First-principles data

At the CHGNet 0.3.0 (machine-learned potential) level, ordered PtSe0.125S0.875 in P1, triclinic ([010] axis strained uniaxially by -0.8%) shows a volume of 17.9 Å³ per atom. At the r2SCAN meta-GGA level, Cu6TaVTe8 in P-4m2 (+1% biaxial strain in the (110) plane) shows a volume of 26.5 Å³ per atom. According to GGA-PBEsol, Si2CSn in Ama2 has a volume of 17.0 Å³ per atom. At the r2SCAN meta-GGA level, InGe2Te3 in Immm, orthorhombic ((001)-plane biaxial strain: -1.5%) shows a volume of 27.5 Å³ per atom. At the r2SCAN meta-GGA level, MgAu2 in P6_3/mmc, hexagonal shows a volume of 17.4 Å³ per atom. According to PET-OMat-S (machine-learned potential), Ni2PdCuIn8 in P422 has a volume of 19.7 Å³ per atom. At the GGA-PBEsol level, calcium thioaluminate in I422, tetragonal shows a volume of 21.2 Å³ per atom. At the GGA-PBEsol level, carborundum in I-4, tetragonal shows a volume of 10.7 Å³ per atom. As measured, SiC (R3m) has a volume of 10.36 Å³/atom (diffraction).